First-principles data

GGA-PBEsol predicts that Ba-site K in BaI2O6 [C2/c] (1 in 4) has a computed widest gap near the Fermi level of 3.290 eV and a computed gap between filled and empty levels of 0.000 eV.
DD-RSH-CAM gives lithium niobate-type MgTiO3 a computed widest gap near the Fermi level of 6.668 eV and a computed gap between filled and empty levels of 6.668 eV. Experiment gives MgTiO3 (geikielite, R-3) a band gap of 3.7 eV.
TASK predicts that Bi substituting for Te (site 1 of 2) in W3S4Te2 [Cm] (1 in 6) has a computed widest gap near the Fermi level of 1.044 eV and a computed gap between filled and empty levels of 0.000 eV.
optPBE-vdW gives Bi-site Zn (site 2 of 2) in strontium bismuth oxide Sr2Bi2O5 [P2_1/m] (1 in 8) a computed widest gap near the Fermi level of 2.441 eV and a computed gap between filled and empty levels of 0.138 eV.
r²SCAN predicts that a neutral N interstitial in Y2Sc5GaN8 [C222] (32-atom cell) has a computed widest gap near the Fermi level of 0.353 eV and a computed gap between filled and empty levels of 0.314 eV.
HISS gives Se-site Te (next to 1 Cd and 3 Hg) in Cd2HgSSe2 [P3m1] (1 in 8) a computed widest gap near the Fermi level of 1.120 eV and a computed gap between filled and empty levels of 1.120 eV.
DD-RSH-CAM+SOC predicts that La4N2Se3 [C2/c] has a computed widest gap near the Fermi level of 2.577 eV and a computed gap between filled and empty levels of 2.577 eV.
HSE06+D3(BJ) gives a neutral I-site vacancy (site 2 of 2) in ThOI2 [R3m] (28-atom cell) a computed widest gap near the Fermi level of 2.178 eV and a largest spin moment on one atom of 0.044 μB.
DD-RSH-CAM predicts that a neutral Cl-on-Br antisite in Rb2MnCl5Br [I4mm] (36-atom cell) (remark: doubtful) has a computed widest gap near the Fermi level of 3.415 eV.
HSE gives a neutral S-site vacancy (site 4 of 4) in MgCd2S2Se [Cm] (36-atom cell) a computed widest gap near the Fermi level of 2.323 eV and a computed gap between filled and empty levels of 2.323 eV.
r²SCAN predicts that In-site Zn (site 1 of 3) in yttrium scandium indium nitride YSc2In3N6 [Pmm2] (1 in 6) has a computed widest gap near the Fermi level of 1.667 eV and a computed gap between filled and empty levels of 0.000 eV.
SCAN0 gives Pb substituting for Sn in Zn2SnSiO6 [C2] (1 in 4) a computed widest gap near the Fermi level of 4.125 eV and a computed gap between filled and empty levels of 4.125 eV.
DD-PBE0 gives a neutral Sc vacancy (site 2 of 2) in YLuSc2O6 [R3] (40-atom cell) a computed widest gap near the Fermi level of 3.892 eV, a computed gap between filled and empty levels of 2.593 eV, a net spin moment of the cell of 3 μB and a largest spin moment on one atom of 0.698 μB.
HSE gives RbYIn2I6 [R3] a computed widest gap near the Fermi level of 3.172 eV and a computed gap between filled and empty levels of 3.172 eV.
HSE gives Ni-site Li in Ni2SiO4 [Fd-3m] (1 in 8) a computed widest gap near the Fermi level of 2.692 eV, a computed gap between filled and empty levels of 0.000 eV, a net spin moment of the cell of 13 μB and a largest spin moment on one atom of 1.690 μB.
AM05 predicts that intermetallic Cs2CdPb [Cmcm] has a computed widest gap near the Fermi level of 0.264 eV and a computed gap between filled and empty levels of 0.264 eV.
HSE gives vanadium-site Mg in palmierite-type Sr3V2O8 (1 in 4) a computed widest gap near the Fermi level of 1.683 eV, a net spin moment of the cell of 3 μB and a largest spin moment on one atom of 0.654 μB. In experiments on undoped Sr3V2O8 (R-3m), the band gap is 3.45 eV (powder, 295 K, UV-visible diffuse reflectance).
r2SCAN+D3(BJ) predicts that InGa2TeSe2 [P1] has a computed widest gap near the Fermi level of 0.925 eV and a computed gap between filled and empty levels of 0.925 eV.
r²SCAN gives the lithium lutetium telluride LiLuTe2 [P-3m1] a computed widest gap near the Fermi level of 1.361 eV and a computed gap between filled and empty levels of 1.361 eV.
HISS gives the gallium aluminum arsenide GaAl2As3 [P6_3mc] a computed widest gap near the Fermi level of 2.172 eV and a computed gap between filled and empty levels of 2.172 eV.
HSE gives a neutral Pb-site vacancy (site 3 of 4) in lead tin sulfide Pb4Sn3S7 [Cm] (42-atom cell) a computed widest gap near the Fermi level of 0.682 eV and a computed gap between filled and empty levels of 0.682 eV.
DD-r2SCANH predicts that ilmenite-type ZnGeO3 has a computed widest gap near the Fermi level of 5.617 eV and a computed gap between filled and empty levels of 5.617 eV.
HSE gives a neutral Sn vacancy in TlSnCl3 [R-3] (30-atom cell) a computed widest gap near the Fermi level of 2.790 eV and a computed gap between filled and empty levels of 2.790 eV.
DD-PBE0 predicts that Nb-site W (8-fold site) in sodium niobium oxide NaNb3O8 [Ibam] (1 in 6) has a computed widest gap near the Fermi level of 2.607 eV, a computed gap between filled and empty levels of 1.284 eV, a net spin moment of the cell of 1 μB and a largest spin moment on one atom of 0.515 μB.